Calculated properties

crystal  symmetry  case  experiment  functional  remark  result
trigonal ordered Sn₀.₃₇₅Ge₀.₆₂₅  P3m1  -1% biaxial strain in the (0001) plane  -  PBEsol  -  strain normal to the (0001) plane 0.393 %
titanium mononitride  -  on the lattice of ZrN  -  PBE  -  density of states within about 0.2 eV of the Fermi level 0.583 states/eV per atom; mean Fermi velocity 5.477 10⁵ m/s
trigonal ordered In₀.₅Ga₀.₅N  P3m1  +2% biaxial strain in the (0001) plane  -  PBE  -  strain normal to the (0001) plane -1.119 %
tetragonal Cu₃Al  P4/mmm  -4.5% uniaxial strain along [001]  -  PBEsol  -  theoretical band gap 0.00 eV
tetragonal SrLaFe₂O₆  P4/mmm  spins ferromagnetic  -  PBEsol  -  volume 11.0 Å³ per atom
3C-silicon carbide  -  +2% biaxial strain in the (111) plane  unstrained SiC (3C, F-43m): smallest direct gap = 6.0 eV (298 K)  PBEsol  -  theoretical smallest direct gap 4.265 eV
orthorhombic Ga₄As₃Bi  Pmm2  -0.75% biaxial strain in the (001) plane  -  r²SCAN  -  volume 24.6 Å³ per atom
tetragonal ZnFeSe₂  P-4m2  -  -  rev-vdW-DF2  not the ground state  volume 21.7 Å³ per atom
orthorhombic Sc₂GaN₃  Immm  +3.6% uniaxial strain along [100], other dimensions held  -  revPBE  -  theoretical band gap 0.86 eV
monoclinic Ti₂PdCoSi₄  Pm  -  -  MACE-MPA-0 (machine-learned potential)  without LO-TO splitting  highest zone-center phonon 338 cm⁻¹
zinc-blende ZnS  F-43m  -  static permittivity = 8.9 (300 K, oscillator fit to infrared reflectivity)  PBEsol  -  static dielectric constant 9.0
tetragonal PtPd  I4₁/amd  -  -  LDA  -  density of states within about 0.2 eV of the Fermi level 1.845 states/eV per atom; mean Fermi velocity 2.938 10⁵ m/s